Simulation summary

intermetallic TiW3Co8 (P-4m2); PBEsol (remark: without LO-TO splitting); highest optical phonon frequency at Γ 417 1/cm
ordered CdS0.25Te0.75 (P3m1); PBEsol; bulk modulus B0 44 GPa
lithium copper oxide LiCu7O4 (C2/m); AM05; electron effective mass 2.17 m_e
ordered BaSn0.25Ge0.75O3 (P1); HSE06; longest center-to-vertex distance in the Ge coordination polyhedron 1.825 Å
intermetallic PdNiSn (P4/nmm); HSE06 (remark: doubtful: the cell is unstable against strain in DFT); single-crystal elastic constant C44 1.90 GPa; Poisson's ratio (Voigt–Reuss–Hill average) 0.447
silver zinc niobium oxide AgZnNbO4 (I-4); LAK (remark: doubtful: it includes the strain energy of another functional's geometry); enthalpy of formation -2.05 eV atom⁻¹
barium zirconium bismuth oxide Ba2ZrBiO6 (P2_1/c); PBEsol; enthalpy of formation -2.64 eV atom⁻¹
gadolinium palladium silicide GdPd2Si2 (I4/mmm); HSE06; calculated VBM–CBM gap 0.00 eV
Ca3S4SeSr3Te (C2); HSE06; lattice parameter a 7.390 Å; unit-cell edge length b 12.80 Å; lattice parameter c 14.13 Å; mass density 3.624 g/cm3; average nearest-neighbour interatomic distance 2.918 Å; β angle of the conventional unit cell 100.1 deg
intermetallic Mn4Ni5 (I4/mmm); MACE-MPA-0 (machine-learned potential) (remark: not the ground state; without LO-TO splitting); highest optical phonon frequency at Γ 224 1/cm
manganese tin germanide MnSnGe (I4mm); PBEsol; enthalpy of formation 0.12 eV atom⁻¹
VCu3 (P63/mmc); PBEsol (remark: not the ground state); bulk modulus B0 164 GPa
C5H5ClIN (P2_1/m); LDA (remark: doubtful: it includes the strain energy of another functional's geometry); enthalpy of formation -0.18 eV atom⁻¹
carbon bisulfide (CS2) (P4_2/mnm); HSE06+D3; electron effective mass 1.54 m_e
nickel titanium oxide (NiTiO3) (R32), R32 configuration, 75% heteroatomic pairs; mTASK; magnetic moment per atom 0.40 μB per atom; vs experiment: NiTiO3 (R-3): saturation moment per atom 0.446 μB (in a saturating field, 1.5 K, pulsed-field magnetisation)
C4H5N3O5 (P-1); HSE06+D3; calculated VBM–CBM gap 3.76 eV
C6H6O7 (P2_12_12_1), 2 GPa; rVV10; hole effective mass (harmonic mean over directions) 8.819 m_e
Al2Ga2NP3 (P3m1), uniaxial [0001] strain of +1.5%; MACE-MPA-0 (machine-learned potential); volume per atom 18.3 A^3/atom
intermetallic FePtNiCu (I-4m2), fixed FePtPdCu cell; vdW-DF2; average DOS within approximately ±0.2 eV of the Fermi level 0.621 states/eV per atom; Fermi velocity averaged over the Fermi surface 3.745 10⁵ m/s; spin polarization P close to the Fermi level -53.69 %; max. atomic spin moment ms 3.076 μB
lithium barium cadmium germanide Li2BaCd2Ge2 (R-3m), uniaxial [1-100] strain of +1%; AM05; average DOS within approximately ±0.2 eV of the Fermi level 0.253 states/eV per atom
HgMg4S3Se2 (Imm2); r²SCAN; electron effective mass 0.28 m_e
cubic dimagnesium stannide; r²SCAN; Voigt–Reuss–Hill shear modulus 36.36 GPa; E_VRH 86.59 GPa; single-crystal elastic constant C11 88.53 GPa; single-crystal elastic constant C12 25.69 GPa; single-crystal elastic constant C44 40.09 GPa; vs experiment: shear modulus 34.2 GPa (Voigt average from measured stiffnesses), C11 82.4 GPa (300 K), C12 20.8 GPa (sound velocities), C44 36.6 GPa (sound velocities)
CmO2 (Fm-3m); r²SCAN; magnetic moment per atom 2.00 μB per atom
1T-niobium(IV) selenide; LDA; enthalpy of formation -0.89 eV atom⁻¹
NiAgCu2 (P2/m), +2% biaxial strain in the (100) plane, other dimensions held; LDA; average DOS within approximately ±0.2 eV of the Fermi level 0.516 states/eV per atom; Fermi velocity averaged over the Fermi surface 5.062 10⁵ m/s; strain energy 12.44 meV atom⁻¹; average in-plane stress (tensile positive) 7.599 GPa
calcium nitride chloride (Ca2NCl) (R-3m), +1.5% shear deformation between [1-100] and [11-20]; PBEsol; min. optical phonon freq. at Γ (imag. as negative) 127.8 1/cm; mean electronic dielectric constant ε∞ 4.744; long-wavelength refractive index n∞ averaged over polarisation directions 2.178
Br2IPbRb (Cmc2_1); PET-OMat-S (machine-learned potential); min. optical phonon freq. at Γ (imag. as negative) 20.18 1/cm
Rb2ZnSnTe4 (I-42m), -1.5% uniaxial strain along [001], other dimensions held; PBEsol; hole effective mass (harmonic mean over directions) 0.646 m_e; strain energy 1.292 meV atom⁻¹; applied uniaxial stress (σ > 0 for tension) -0.745 GPa
ordered Sr0.5Ca0.5ZrO3 (P4/mmm); HSE06; calculated VBM–CBM gap 4.89 eV
intermetallic Mn2Pt3Zn (P-3m1); r²SCAN (remark: not the ground state); mass density 14.28 g/cm3; average nearest-neighbour interatomic distance 2.662 Å; lattice parameter a 4.372 Å; lattice parameter c 10.68 Å; average Pt-site bond length (first coordination sphere) 2.814 Å
manganese iron boride MnFe7B8 (Cm); PBEsol; lattice parameter a 7.951 Å; unit-cell edge length b 5.894 Å; lattice parameter c 5.312 Å; mass density 7.102 g/cm3; average nearest-neighbour interatomic distance 1.954 Å; β angle of the conventional unit cell 90.02 deg
iron gallium silicide Fe3Ga2Si4 (Cmcm); r²SCAN; enthalpy of formation -0.14 eV atom⁻¹